[r2SCAN+rVV10] Y₃Se₄ (Pm-3m): volume = 26 Å^3/atom
[r²SCAN] NdGaSb₂ (I-42d): volume = 27 Å^3/atom
[r²SCAN] B₂SeS (P3m1): volume = 16 Å^3/atom
[r2SCAN+rVV10] PbUO₄ (R-3m): volume = 14 Å^3/atom
[r²SCAN] LiHCl₂ (P-42₁m): volume = 19 Å^3/atom
[r2SCAN+rVV10] Cu2TeI (P4mm): volume = 25 Å^3/atom
[r2SCAN+rVV10] RbTlP₂Se₆ (Imm2): volume = 29 Å^3/atom
[r²SCAN] LuInF6 (R-3): volume = 18 Å^3/atom
[r2SCAN+rVV10] VO(AsO₄) (C2/m): volume = 13 Å^3/atom; vs measured: VO(AsO4) (P21/c): volume = 11.92 Å³/atom (298 K, diffraction)
[r²SCAN] Ba4Hf3TiO12 (Im-3m): volume = 14 Å^3/atom
[r²SCAN] CaSn2 (Imma): volume = 29 Å^3/atom
[r²SCAN] HfSi (Cmcm): volume = 17 Å^3/atom; vs measured: HfSi (Pnma): volume = 16.97 Å³/atom (diffraction)
[r2SCAN+rVV10] Zr2N2ICl (C2/m): volume = 19 Å^3/atom
[r2SCAN+rVV10] rock-salt LuSe (Fm-3m): volume = 22 Å^3/atom; vs measured: volume = 21.67 Å³/atom (diffraction)
[HSE] AsO₂ (Pnma): volume = 15 Å^3/atom; vs measured: volume = 13.63 Å³/atom (diffraction)
[r2SCAN+rVV10] Sb₂SiS₃F₄ (R3): volume = 21 Å^3/atom
[r2SCAN+rVV10] MgWP₂ (R-3m): volume = 16 Å^3/atom
[r²SCAN] MgCu₂Al (P6₃/mmc): volume = 15 Å^3/atom
[r²SCAN] BaB₂O₃F₂ (P31m): volume = 11 Å^3/atom
[r²SCAN] LiBe₂BS₄ (Pc): volume = 15 Å^3/atom
[r2SCAN+rVV10] Ca₂N (R-3m): volume = 24 Å^3/atom; vs measured: volume = 24.02 Å³/atom (298 K, diffraction)
[optB86b-vdW] InSnBr3 (R-3): volume = 34 Å^3/atom
[r2SCAN+rVV10] Y₃Al (Pm-3m): volume = 27 Å^3/atom
[r²SCAN] ZrNbNi6 (P-6m2): volume = 12 Å^3/atom